First-principles data

Formula; Symmetry; System; experiment; Theory; Remark; Result
tetragonal WSi2; -; -; volume 13.48 Å³/atom (diffraction); revPBE; -; average volume per atom 14 Å^3/atom
triclinic SrB2CrO6; P-1, triclinic; -; -; DFT (r2SCAN); -; largest local spin magnetic moment μ_spin 2.150 μ_B
monoclinic ordered CuIn0.5Al0.5O2; C2/m, monoclinic; +0.5% biaxial strain in the (010) plane; -; DFT-PBEsol; -; CBM effective mass 0.50 m₀
tetragonal PbMgO2; P4/nmm, tetragonal; +0.8% uniaxial strain along [001]; -; PBE+D3; -; calculated electronic band gap 1.8 eV
tetragonal Sn2HF; P-4m2, tetragonal; at 6 GPa; -; DFT-PBE; -; "mean density of states in a window of roughly ±0.2 eV centred on EF 0.325 states/eV per atom; mean Fermi speed 7.496 10⁵ m/s"
trigonal PtSnTaS6; P3m1, trigonal; -2% uniaxial strain along [1-100]; -; rev-vdW-DF2; -; "mean density of states in a window of roughly ±0.2 eV centred on EF 0.225 states/eV per atom; strain energy per atom 3.490 meV/atom; uniaxial tensile stress (negative in compression) -2.705 GPa"
monoclinic GeSSe; P21/m, monoclinic; -; -; PBE+D3(BJ); doubtful; mean density of states in a window of roughly ±0.2 eV centred on EF 0.115 states/eV per atom
rock-salt HfN; Fm-3m; +2.4% biaxial strain in the (001) plane; -; PET-OMat-S (machine-learned potential); without LO-TO splitting; ω_max(Γ) 494 1/cm
rhombohedral Bi2MnTe4; R-3m, rhombohedral; -; -; DFT (LDA); -; ΔEf -0.1 eV atom⁻¹
cubic Al2NiCo; Fm-3m, cubic; -; -; DFT-PBE; -; ΔEf -0.6 eV atom⁻¹
fluorite-type CuAl2; Fm-3m, cubic; -3% biaxial strain in the (001) plane; unstrained CuAl2 (I4/mcm): volume 14.96 Å³/atom (diffraction); PET-OMAD-S (machine-learned potential); -; average volume per atom 15 Å^3/atom
orthorhombic ordered Mg0.5Zn0.5O; Cmmm, orthorhombic; -0.8% biaxial strain in the (001) plane; -; rigid-ion Morse (force field); -; lowest zone-center optical phonon frequency (negative if imaginary) 61.07 1/cm
cubic PbMnSc4; F-43m, cubic; -; -; DFT-PBE; -; ΔEf -0.1 eV atom⁻¹
Mg2HgZn3Te6; P3m1; -; -; DFT-PBEsol; -; ΔEf -0.5 eV atom⁻¹
rhombohedral AuNiMn2As2; R3m, rhombohedral; -; -; DFT-PBE; -; ΔEf -0.1 eV atom⁻¹
GeSiN2; P3m1; -; -; PBE+D3(BJ); without LO-TO splitting; ω_max(Γ) 893 1/cm